[rVV10] MoO3 (Cmcm) (remark: doubtful: the gap is so narrow that the bands may be crossed or inverted): calculated band-gap energy = 0.08 eV; vs observed: MoO3 (orthorhombic alpha-MoO3, Pnma): band gap = 3.2 eV
[RPBE] PbCsCl3 (No. 160), +1% (0001) biaxial strain: calculated band-gap energy = 1.89 eV
[r²SCAN] GaBN2 (No. 160), P = 10 GPa: atomic volume = 8.3 Å3/atom
[HSE06] CrMoO6, sheet, -1% biaxial strain in its plane (remark: doubtful): electron affinity χ = 7.26 eV
[PBEsol] VTa3O10 (No. 38), -0.8% (001) biaxial strain: atomic volume = 16.1 Å3/atom
[PET-OMat-S (machine-learned potential)] CoNi2Ge6 (I4/mmm): C44 = 27.72 GPa, Poisson's ratio νH in the Hill approximation = 0.379, vL (polycrystal) = 4.682 km/s, S-wave velocity of the polycrystalline material = 2.067 km/s, Debye temperature derived from elastic moduli = 279.5 K
[r²SCAN] VHfO4 (No. 113), +2% (001) biaxial strain: calculated band-gap energy = 0.00 eV
[r²SCAN] CsMn2P2 (I4/mmm), no spin: calculated band-gap energy = 0.00 eV
[r²SCAN] forsterite (Mg2SiO4) (Pnma), +1.5% uniaxial strain along [100]: average electron effective mass = 0.42 m₀
[PBEsol] Fe2Si (No. 194), in the Fe2Ge lattice: net magnetization = 1.14 μ_B/atom
[optB88-vdW] PdS2 (No. 61), +1.6% (010) biaxial strain: electronic density of states near the Fermi level (within about 0.4 eV) = 0.189 states/eV per atom
[vdW-DF-cx] rutile GeO2 (remark: doubtful: the differences between the cells may be largely numerical noise or rounding): minimum optical phonon frequency ω_min at the Γ point (imaginary modes negative) = 87.16 cm^-1
[PBE] In2Ga2AlSb5 (Imm2), +3% biaxial strain in the (001) plane, other dimensions held (remark: doubtful): E(ε) − E(0) = 15.75 meV per atom
[rev-vdW-DF2] GeSiCSn (No. 156): a-axis lattice constant = 3.293 Å, lattice constant c = 23.14 Å, mass per unit volume = 5.306 g/cm3, average nearest-neighbour interatomic distance = 2.216 Å
[PBEsol] TiRuSi (Pnma): enthalpy of formation = -0.85 eV per atom
[PBEsol] ZnMgO2 (No. 166), +2% [0001] uniaxial strain: E(ε) − E(0) = 3.138 meV per atom, axial stress under uniaxial loading (tensile positive) = 5.523 GPa
[RPBE] Zn2SeTe (No. 160), +1% [0001] uniaxial strain: E(ε) − E(0) = 0.665 meV per atom, axial stress under uniaxial loading (tensile positive) = 0.709 GPa
[PET-OMat-S (machine-learned potential)] Zr8N5 (P-4m2): enthalpy of formation = -1.44 eV per atom
[PBE] VWO4 (No. 51), ferromagnetic order: net magnetization = 0.22 μ_B/atom
[PET-OMAD-S (machine-learned potential)] In3I2Br (No. 187) (remark: without LO-TO splitting): highest optical phonon frequency at Γ = 107 cm^-1
[PBEsol+SOC] VZrSi4 (No. 3): electronic density of states near the Fermi level (within about 0.4 eV) = 0.361 states/eV per atom
[HSE06@PBE] BaAg2Se2 (I4/mmm): calculated minimum direct band gap = 1.407 eV
[PBEsol] pyrite-type CdSe2, +2% (001) biaxial strain: harmonic mean of the directional hole effective masses = 0.398 m₀, E(ε) − E(0) = 3.757 meV per atom, average of the two in-plane principal stresses (tension taken as positive) = 1.288 GPa
[PW91] ZrSeTe, sheet, -1% biaxial strain in its plane: electronic density of states near the Fermi level (within about 0.2 eV) = 0.253 states/eV per atom
[PBE] Al2GaInN4 (No. 111), P = 7.5 GPa: atomic volume = 11.7 Å3/atom
[LDA] Li6ZnCl8 (Fm-3m): average electron effective mass = 0.45 m₀
[PBEsol] AlB2-type HfB2: atomic volume = 9.7 Å3/atom; vs observed: volume = 9.90 Å³/atom (diffraction)
[TPSS] SiSn (No. 186), (0001) plane strained biaxially by +1%, remaining dimensions unchanged: E(ε) − E(0) = 2.515 meV per atom, average of the two in-plane principal stresses (tension taken as positive) = 1.397 GPa
[r²SCAN] IrLaRbO4 (No. 107): electronic density of states near the Fermi level (within about 0.2 eV) = 0.593 states/eV per atom
[PBEsol] IrMn3N (Pm-3m) (remark: doubtful): mass per unit volume = 12.01 g/cm3, average nearest-neighbour interatomic distance = 2.012 Å, a-axis lattice constant = 3.715 Å, Mn-site bond length averaged over the 2 nearest neighbours = 1.858 Å; vs observed: a = 3.913 Å (cubic antiperovskite)
[MACE-MPA-0 (machine-learned potential)] GaAs (No. 194): polycrystalline shear modulus in the Voigt-Reuss-Hill approximation = 24.06 GPa, aggregate Young's modulus Y (VRH) = 64.84 GPa, relative energy vs. the sphalerite-type polymorph = 322.8 meV per atom; vs observed: GaAs (F-43m): shear modulus = 47 GPa (polycrystal, 298 K), Young's modulus = 117 GPa
[r²SCAN] AlGaSb2 (No. 115) (remark: without LO-TO splitting): highest optical phonon frequency at Γ = 331 cm^-1